Simulation summary

formula  symmetry  functional  E_f [eV/atom]  experiment
K2NiO2  Immm, no. 71  r²SCAN+U  -1.26  -
In2Ti5N4  P-3m1, no. 164  DFT-r2SCAN  -1.43  -
NaMgH3  Pnma  HSE06+D3  -0.27  formation enthalpy -145 kJ/mol (from hydrogen's equilibrium pressures)
PaTe5  Cmcm, no. 63  vdW-DF-cx  -0.42  -
PtSiS  P2_13, no. 198  r²SCAN+rVV10  -0.80  -
CuBe4O4F  P3m1  r²SCAN+U  -2.74  -
GaAl4  R-3m, no. 166  DFT-r2SCAN  0.04  -
ZrSn2Se4  C2/m  r²SCAN+rVV10  -0.91  -